With r2SCAN meta-GGA, we obtain for NiAs-type BaO (space group P63/mmc) a V/N of 20.5 Å³/atom.
Calculations on tetragonal GaGeSiY (space group P4/mmm) (superlattice with 1/1 periodicity) with HSE06 hybrid DFT yield a computed VBM–CBM gap of 0.00 eV.
With DFT-LDA, we obtain for cubic Co (space group Fm-3m) a magnetization M of 1.51 μ_B/atom. In experiments on Co (Fm-3m), the saturation moment per atom is 1.7 μB (fcc, bulk phase value).
Calculations on fluorite-type Al2Pt (space group Fm-3m) with DFT (PBEsol) yield a V/N of 17.1 Å³/atom. In experiments on Al2Pt (Fm-3m), the volume is 17.20 Å³/atom (diffraction).
Calculations on L12 TiPd3 (space group Pm-3m) with MS-B86bl (remark: doubtful: it includes the strain energy of another functional's geometry) yield a heat of formation of -0.71 eV per atom. In the lab, TiPd3 (P63/mmc) shows a formation enthalpy of -260 kJ/mol.
Calculations on tetragonal CoGe4La2PdSi2 (space group P4mm) (superlattice with 2/2 periodicity) with HSE06 hybrid DFT yield a density of states N(E) averaged over approximately EF ± 0.4 eV of 0.269 states/eV per atom.
Calculations on tetragonal ordered Cd0.5Hg0.5S (space group P4/nmm) (superlattice with 4/4 periodicity) with HSE06 hybrid DFT yield a computed VBM–CBM gap of 0.00 eV.
With HSE06 hybrid DFT, we obtain for Ag2SnAsSe2S2 (space group P1) (1 + 1 superlattice) (remark: doubtful: it includes the strain energy of another functional's geometry) a heat of formation of -0.15 eV per atom.
Calculations on orthorhombic BiGd4O4Sb (space group Pmmn) (superlattice with 2/2 periodicity) with r2SCAN meta-GGA yield a heat of formation of -2.87 eV per atom.
With GW (G0W0@HSE06), we obtain for orthorhombic PbSe2 (space group Pnnm) an absorption edge at α = 10 μm⁻¹ of 1.495 eV, a reflectance R at λ = 589 nm of 28.75 %, a n(589 nm) of 3.066, an extinction coefficient at 589 nm of 0.824, a n(193 nm) of 1.606 and an extinction coefficient at 193 nm of 2.062.
Calculations on monoclinic GaInK2S4 (space group C2) (superlattice with 1/1 periodicity) with r2SCAN meta-GGA yield an average distance between In and its 4 nearest neighbours of 2.465 Å and an average distance between Ga and its 4 nearest neighbours of 2.301 Å.
Calculations on FeNi4 (space group I4/m) with TASK yield a density of states N(E) averaged over approximately EF ± 0.4 eV of 0.924 states/eV per atom, a degree of spin polarisation around EF of -72.57 % and a largest single-site spin moment (m_max) of 3.200 μB.
Calculations on inverse Heusler Fe2CoSi (space group F-43m) with PBEsol+DMFT yield a computed VBM–CBM gap of 0.00 eV.
Calculations on orthorhombic AuPdV (space group Pmmn) (superlattice with 2/2 periodicity) with SevenNet-l3i5 (machine-learned potential) yield a bulk modulus K of 182 GPa.
Calculations on tetragonal BiCdHSr (space group P4/nmm) with r2SCAN meta-GGA yield an absorption edge at α = 10 μm⁻¹ of 1.805 eV, a reflectance R at λ = 589 nm of 44.62 %, an extinction coefficient at 589 nm of 1.267, a n(193 nm) of 0.811 and an extinction coefficient at 193 nm of 1.799.
With r2SCAN meta-GGA, we obtain for 2H-AsIn a V/N of 28.5 Å³/atom. In experiments on AsIn (F-43m), the volume is 27.79 Å³/atom (diffraction).